r2SCAN meta-GGA run on Si8CGe7 [C2], +0.75% biaxial strain in the (001) plane finished: average volume per atom = 19.7 Å^3/atom
GW (G0W0 from PBE) run on GaTe [R3m] finished: calculated electronic band gap = 1.03 eV; vs observed: GaTe (C2/m): band gap 1.69 eV (298 K)
DFT (PBEsol) run on Rh₅B₄ [P6₃/mmc], -1.5% uniaxial deformation along [112̄0], cell otherwise fixed finished: E(ε) − E(0) = 3.250 meV per atom, uniaxial stress σ (positive in tension) = -6.145 GPa
DFT (PBE) run on tetragonal perovskite SRO [I4/mcm], biaxially strained by -1.6% in the (100) plane finished: magnetic moment per atom = 0.35 μB per atom; vs observed: unstrained SrRuO3 (Pnma): saturation moment per atom 0.32 μB
DFT (PBEsol) run on MnI₂ (manganese(II) iodide), nanosheet (remark: not the ground state) finished: E_vac − E_VBM = 5.28 eV
DFT (PBE) run on VSn₃S₄Se₄ [P3̄m1] finished: magnetic moment per atom = 0.09 μB per atom
Tersoff (force field) run on GeSi₅ [P3m1], under biaxial strain of +2.25% in the (0001) plane, other dimensions fixed (remark: without LO-TO splitting) finished: maximum zone-center phonon frequency (no LO-TO splitting) = 501 1/cm
DFT (PBE) run on MoSe₂ (molybdenum diselenide), nanosheet finished: electron effective mass m* = 0.54 m0
r2SCAN meta-GGA run on ZnO [F-43m] finished: calculated electronic band gap = 1.12 eV; vs observed: band gap 3.27 eV (zinc blende)
PBEsol+D3 run on Ga4PAs3 [R3m], +0.5% biaxial strain in the (0001) plane finished: calculated min. direct gap = 0.427 eV; vs observed: Ga4PAs3 (alloy, F-43m): band gap 1.72 eV (film, photoluminescence)
MS2 run on Te (tellurium) [C2/m], 2 GPa finished: calculated electronic band gap = 0.00 eV; vs observed: Te (P3121) at ambient pressure: band gap 0.33 eV (0 K)
r²SCAN+D3(BJ) run on SnF₂Br₂ [Cmmm], biaxially strained by -2.4% in the (010) plane finished: average in-plane normal stress (+ tensile, − compressive) = -3.530 GPa
DFT (PBE) run on CaGeMoO₆ [P312], same cell size and shape as SrGeMoO₆ finished: calculated electronic band gap = 1.88 eV
PET-OMAD-S+D3(BJ) (machine-learned potential) run on Hf3SSe5 [P3m1] (remark: without LO-TO splitting) finished: maximum zone-center phonon frequency (no LO-TO splitting) = 308 1/cm
SevenNet-l3i5+D3(BJ) (machine-learned potential) run on LiGaO₂ (lithium gallate) [P4/mmm], ε_[001] = -1.6%, uniaxial (remark: without LO-TO splitting) finished: maximum zone-center phonon frequency (no LO-TO splitting) = 693 1/cm
DFT (PBEsol) run on Cd₂ZnTe₃ [I4̄m2], 3 GPa finished: length of lattice vector a = 4.397 Å, lattice parameter c = 18.75 Å, density = 6.165 g/cm^3, nearest-neighbor distance averaged over all atoms = 2.674 Å, d_min(Te–first shell) = 2.604 Å, distance from tellurium to the furthest atom in its first coordination sphere = 2.749 Å